First-principles data

PdNb2 (No. 140), (101)-oriented surface, 4.0 Å slab
functional: PET-MAD-S 1.6 (machine-learned potential)
specific surface energy: 2.14 J m-2

Ag2CdSiS4 (Pmn21), Te substituting for S (site 1 of 3), 12.5% Te
functional: hybrid DFT (HSE06)
cell length a: 7.759 angstrom
cell parameter along the b axis: 7.218 angstrom
lattice parameter c: 6.715 angstrom
mean dopant–nearest-neighbour distance: 2.479 angstrom
volume change per atom: 4.394 %

chalcopyrite CuBS2
functional: hybrid DFT (HSE06)
calculated max. energy gap near EF: 2.785 eV
calculated ε(lowest unoccupied) − ε(highest occupied): 2.785 eV
measured: band gap 3.61 eV (powder, UV-Vis diffuse reflectance)

Y5RuAg4 (P4/mmm), (101) surface, 10.3 Å film
functional: HSE12s
remark: doubtful: it includes the strain energy of another functional's geometry
specific surface energy: 1.23 J m-2

two-layer pseudowollastonite (CaSiO3) (C2/c), In substituting for Ca (site 2 of 2), 1 in 6
functional: DFT-PBEsol
M_tot per cell: 1 Bohr magnetons

Ni3Ge2 (No. 166), (0001)-oriented surface, 12.2 Å slab
functional: r²SCAN+rVV10
work function φ: 4.80 eV

Cu2CdSnS2Se2 (C2), Br substituting for Se, 1 in 8
functional: hybrid DFT (HSE06)
substitution energy: 0.75 eV

Pt3SrSi2 (No. 194), neutral Si-on-Pt antisite defect (Si_Pt) (12-fold site), pure-element reservoirs, 36-atom supercell
functional: MACE-MPA-0 (machine-learned potential)
formation energy E_f: 1.32 eV

Mg2Ca6N (No. 225), neutral interstitial Ca (Ca_i), 36-atom simulation cell
functional: DFT (r2SCAN)
electronic density of states near the Fermi level (within about 0.4 eV): 0.729 states/eV per atom

AlGaCu (No. 129)
functional: PBEsol+D3(BJ)
electronic density of states near the Fermi level (within about 0.4 eV): 0.281 states/eV per atom

Ga3Al5P4As4 (No. 8)
functional: hybrid DFT (HSE06)
effective mass of electrons: 0.25 m_0

SnGeSi4 (No. 6), Ga atom occupying a Si lattice site (Ga_Si) (site 4 of 8), 1 of 16 replaced
functional: mBEEF
remark: doubtful: it includes the strain energy of another functional's geometry
substitution energy: -0.02 eV